{"formula": "HgN2", "sg": "C2/m, monoclinic", "xc": "PBEsol", "volume [Å³ per atom]": 25.6}
{"formula": "Ag2HgSSnTe3", "sg": "Cm, monoclinic", "xc": "PET-OMat-S (machine-learned potential)", "volume [Å³ per atom]": 32.3}
{"formula": "Hg2S3Zn", "sg": "P-3m1, trigonal", "xc": "r2SCAN", "volume [Å³ per atom]": 19.4}
{"formula": "Mg2Ge", "sg": "Pnma", "case": "-1.6% biaxial strain in the (001) plane", "xc": "PBEsol", "volume [Å³ per atom]": 19.4}
{"formula": "Cd2Sn2AsSb3", "sg": "C2", "case": "-1.5% biaxial strain in the (100) plane", "xc": "PBEsol", "volume [Å³ per atom]": 32.2}
{"formula": "Ga5RuU", "sg": "P4/mmm, tetragonal", "xc": "HSE06", "remark": "not the ground state; doubtful", "volume [Å³ per atom]": 18.2}
{"formula": "RuAl2", "sg": "I4/mmm", "case": "-1.5% biaxial strain in the (100) plane", "xc": "AM05", "volume [Å³ per atom]": 13.4}
{"formula": "C16H6S6", "sg": "C2/c, monoclinic", "xc": "r²SCAN+D4", "volume [Å³ per atom]": 12.6, "experiment": "volume 12.73 Å³/atom (160 K, diffraction)"}